Calculated properties

## Zn2Mo3O8 [P63mc], on the r2SCAN+U structure
LC-ωPBE results
calculated band gap: 8.36 eV
measured: band gap 1.55 eV (single crystal, photoelectrochemical photocurrent spectrum)

## MnPS3 [C2/m]
r2SCAN0 results
formation energy: -0.80 eV per atom

## Ru₂VSi [Fm3̄m]
GGA-PBEsol results
formation energy: -0.59 eV per atom

## bcc barium metal
revPBE+D3 results
isotropic shear modulus: 6.08 GPa
isotropic Young's modulus: 14.7 GPa
isotropic Poisson's ratio: 0.211
elastic constant C11: 11.9 GPa
elastic constant C12: 6.8 GPa
elastic constant C13: 6.8 GPa
measured: shear modulus 4.9 GPa (bcc), Young's modulus 12.8 GPa (bcc), Poisson's ratio 0.28 (bcc), C11 12.6 GPa (single crystal), C12 8 GPa (single crystal)

## Tl₃PS₄ (thallium tetrathiophosphate) [Pnma]
GGA-PBE results
volume: 29.5 Å³ per atom
measured: volume 26.53 Å³/atom (diffraction)

## NaBrO₃ (sodium bromate) [P2₁3]
revTPSS results
elastic constant C33: 48.6 GPa
elastic constant C44: 14.6 GPa
elastic constant C66: 14.6 GPa
measured: C44 15.1 GPa (298 K, ultrasonic pulse superposition)

## hcp cadmium metal
HSE06+D3 results
volume: 20.5 Å³ per atom
measured: volume 21.59 Å³/atom (diffraction)

## normal spinel ZFO
PBE+U results
remark: without LO-TO splitting
highest zone-center phonon: 612 cm⁻¹
measured: highest zone-centre phonon 647 cm⁻¹ (spinel, 300 K, Raman spectroscopy)